Computed values

We ran PET-OMat-S (machine-learned potential) on ordered Ge1.5Si1.5N4 [C2] and found that its bulk modulus is 216 GPa. We ran PET-OMAD-S (machine-learned potential) on SnSF2 [P4/mmm] and found that its bulk modulus is 61 GPa. We ran vdW-DF-cx on fcc Ir [Fm-3m] and found that its bulk modulus is 382 GPa. In experiments on Ir (Fm-3m), the bulk modulus is 355 GPa (fcc). When NbNF [Cmmm] is calculated with MACE-MPA-0 (machine-learned potential), the bulk modulus is 126 GPa. When CsH2PO3Te [Cm] is calculated with PBEsol, the bulk modulus is 19 GPa. When TiMoN2 (titanium molybdenum nitride) [Pmm2] is calculated with MACE-MPA-0 (machine-learned potential), the bulk modulus is 377 GPa. When ordered Si3.5Ge1.5C2 [Imm2] is calculated with MACE-MPA-0 (machine-learned potential), the bulk modulus is 122 GPa. We ran SevenNet-l3i5 (machine-learned potential) on intermetallic CoFe2Pt [P4/mmm] (remark: not the ground state) and found that its bulk modulus is 234 GPa. When intermetallic VNiZn [Imm2] is calculated with PET-OMat-S (machine-learned potential), the bulk modulus is 161 GPa. When pyrite-type CdSe2 [Pa-3] is calculated with WC, the bulk modulus is 61 GPa. We ran PBE on BaSrHf2O6 (barium strontium hafnium oxide) [Fm-3m] and found that its bulk modulus is 158 GPa. We ran PET-OMAD-S (machine-learned potential) on sphalerite-type cadmium telluride and found that its bulk modulus is 41 GPa. As measured, CdTe (F-43m) has a bulk modulus of 42.1 GPa. We ran PBE on Ga3As2Bi [I-4m2] (on the lattice of Ga3As2Sb) and found that its bulk modulus is 59 GPa. When WTiSi2 (tungsten titanium silicide) [Pmm2] is calculated with PET-MAD-S 1.6 (machine-learned potential), the bulk modulus is 178 GPa. We ran PBE on GaAlNP [P3m1] and found that its bulk modulus is 97 GPa. When CdHgCl2Br2 [P21/m] is calculated with PET-OMat-S+D3(BJ) (machine-learned potential), the bulk modulus is 18 GPa. We ran PET-OMAD-S (machine-learned potential) on ordered Mg0.75Zn0.25O [Pm-3m] and found that its bulk modulus is 173 GPa. We ran SevenNet-0 (machine-learned potential) on intermetallic Cu2Co3Ni3 [P4mm] and found that its bulk modulus is 163 GPa. We ran SevenNet-l3i5 (machine-learned potential) on In2PAs [Pm] and found that its bulk modulus is 52 GPa. We ran GFN1-xTB (tight binding) on In3Ga2AlN6 (indium gallium aluminum nitride) [Cm] and found that its bulk modulus is 87 GPa. We ran SevenNet-0+D3(BJ) (machine-learned potential) on lutetium tantalate (LuTaO4) [P21] and found that its bulk modulus is 178 GPa. When BN [P-6m2] is calculated with optB88-vdW, the bulk modulus is 142 GPa. Experimentally, BN (zinc blende, F-43m) has a bulk modulus of 395 GPa (single crystal, 295 K, x-ray diffraction in diamond anvil cell). We ran PBE on CdHg2SeTe2 [P3m1] and found that its bulk modulus is 37 GPa. We ran revPBE on copper(I) selenide (Cu2Se) [Pn-3m] (remark: doubtful) and found that its bulk modulus is 43 GPa. When HfSF2 [P4/mmm] is calculated with AM05, the bulk modulus is 104 GPa. We ran MACE-MPA-0 (machine-learned potential) on Ba2CaNb3O9 [Cmmm] and found that its bulk modulus is 165 GPa. We ran SevenNet-l3i5 (machine-learned potential) on PbSrSb4O12 [P-31m] and found that its bulk modulus is 90 GPa. We ran PET-MAD-S 1.6 (machine-learned potential) on In4Al2P5As [Pmm2] and found that its bulk modulus is 68 GPa. We ran optB88-vdW on zinc-blende GaSb [F-43m] and found that its bulk modulus is 43 GPa. When it is measured, the bulk modulus is 56.14 GPa (298 K, isothermal). We ran PET-OMat-S (machine-learned potential) on Au [Fm-3m] and found that its bulk modulus is 131 GPa. In the lab, Au (Fm-3m) shows a bulk modulus of 173.2 GPa (fcc, 293 K). We ran MACE-MPA-0 (machine-learned potential) on ordered Sn0.375Ge0.625 [P-43m] and found that its bulk modulus is 53 GPa. We ran SevenNet-l3i5 (machine-learned potential) on Ba2TiPbO6 (barium titanium lead oxide) [P4/mmm] and found that its bulk modulus is 120 GPa.